Q: What does evGW0@r²SCAN give for a two-dimensional crystal of CoSI (space group C2/m) (2 layers)?
A: The calculated smallest direct gap is 1.878 eV.

Q: What does HISS give for K2PbSSe (space group P21/m)?
A: The calculated smallest direct gap is 2.130 eV.

Q: What does HSE give for ramsdellite titania(100) surface (space group Pnma) (18.8 Å film)?
A: The calculated smallest direct gap is 4.341 eV.
Experimentally, bulk TiO2 (anatase, I41/amd) has a smallest direct gap of 3.5 eV.

Task: estimate the HSE result for the (001) surface of NaAsS2 (space group C2/c) (13.7 Å film).
Answer: calculated smallest direct gap 1.949 eV
When bulk NaAsS2 (P21/c) is measured, the band gap is 2.23 eV.

Q: What does HSE give for a (010) slab of antimony triselenide (Sb2Se3) (space group P21/m) (6.0 Å film)?
A: The calculated smallest direct gap is 1.685 eV.
Experimentally, bulk Sb2Se3 (orthorhombic, Pnma) has a smallest direct gap of 1.17 eV (298 K).

Q: What does DFT-LDA give for a (001) slab of cadmium selenide (CdSe) (space group P42/mnm) (8.6 Å film)?
A: The calculated smallest direct gap is 1.534 eV.
When bulk CdSe (P63mc) is measured, the band gap is 1.74 eV (300 K).

Q: What does HSE give for SrRa2Po3(10-10) surface (space group P-3m1) (4.4 Å film)?
A: The calculated smallest direct gap is 0.652 eV.

Q: What does GGA-PBEsol give for the (010) surface of Cs2In2As2O (space group C2/m) (10.8 Å film)?
A: The calculated smallest direct gap is 0.871 eV.

Task: estimate the HSE result for AgLaCaTe3(010) surface (space group P21/m) (4.3 Å film).
Answer: calculated smallest direct gap 2.553 eV

Q: What does HSE give for a (101) slab of silver aluminium selenide (AgAlSe2) (space group P42/m) (4.3 Å film)?
A: The calculated smallest direct gap is 3.274 eV.
When bulk AgAlSe2 (chalcopyrite, I-42d) is measured, the band gap is 2.55 eV.

Q: What does HSE give for Ga2InAsSb2(010) surface (space group Cm) (8.6 Å film)?
A: The calculated smallest direct gap is 1.496 eV.

Q: What does HSE12 give for the (010) surface of NaHgSe (space group C2/m) (5.4 Å film)?
A: The calculated smallest direct gap is 3.072 eV.

Q: What does PBEsol+D3 give for ordered SnS0.4Se1.6 (space group C2/m)?
A: The calculated smallest direct gap is 0.874 eV.

Q: What does HSE give for Ca2Ge3O8(110) surface (space group C2/m) (10.3 Å film)?
A: The calculated smallest direct gap is 4.862 eV.

Q: What does optB88-vdW give for IrPbNaH6 (space group F-43m)?
A: The calculated smallest direct gap is 2.113 eV.

Task: estimate the HSE result for double perovskite BiLuSr2O6(010) surface (11.9 Å film).
Answer: calculated smallest direct gap 2.502 eV

Task: estimate the HISS result for Cs3AgF4 (space group Immm).
Answer: calculated smallest direct gap 4.870 eV

Q: What does HSE give for a thin (110)-oriented layer of B4CO4 (about 12 Å thick (on the ordered crystal's own axes), with S for the outermost O)?
A: The calculated smallest direct gap is 3.590 eV.

Task: estimate the HSE06+D3(BJ) result for a sheet of Zr3Se4Te2 (space group C2/m) (1 layer).
Answer: calculated smallest direct gap 0.721 eV

Task: estimate the TASK result for ordered Sc0.75In0.25N(001) surface (space group Pmmn) (12.7 Å film).
Answer: calculated smallest direct gap 0.367 eV

Q: What does HISS give for SnInBr3(11-20) surface (space group R3c) (4.0 Å film)?
A: The calculated smallest direct gap is 3.976 eV.

Q: What does HISS+SOC give for NaK2SbO4(100) surface (space group I-4) (15.3 Å film)?
A: The calculated smallest direct gap is 5.087 eV.

Task: estimate the HSE result for RbAuBr4 (space group P21/c).
Answer: calculated smallest direct gap 2.632 eV

Q: What does HSE12 give for ullmannite-type BiIrTe(001) surface (6.5 Å film)?
A: The calculated smallest direct gap is 0.953 eV.

Task: estimate the r²SCAN+D3(BJ)-ATM result for AgP3O8(110) surface (space group C2/m) (4.1 Å film).
Answer: calculated smallest direct gap 3.733 eV

Task: estimate the HSE03+SOC result for orthorhombic CsO4I(001) surface (space group Pnma) (21.6 Å film).
Answer: calculated smallest direct gap 4.558 eV

Q: What does HSE06+D3 give for Cu2TeBr6 (space group R-3)?
A: The calculated smallest direct gap is 2.590 eV and the hole mass (harmonic mean over directions) is 1.897 m_e.

Q: What does HSE12s give for NbLaNaKO5 (space group P4/nmm)?
A: The calculated smallest direct gap is 5.329 eV.

Q: What does GGA-PBEsol give for ScCuSe2 (space group C2/m)?
A: The calculated smallest direct gap is 0.619 eV.

Task: estimate the mBEEF result for AgKF6(11-20) surface (space group R-3m) (11.5 Å film).
Answer: calculated smallest direct gap 1.986 eV

Q: What does HSEsol give for the (0001) surface of Bi2Se3 (space group R-3c) (13.0 Å film)?
A: The calculated smallest direct gap is 1.511 eV.
As measured, bulk Bi2Se3 (tetradymite, R-3m) has a band gap of 0.27 eV (298 K).

Q: What does HSE12 give for Ca2RbCl5(100) surface (space group Immm) (6.3 Å film)?
A: The calculated smallest direct gap is 5.551 eV.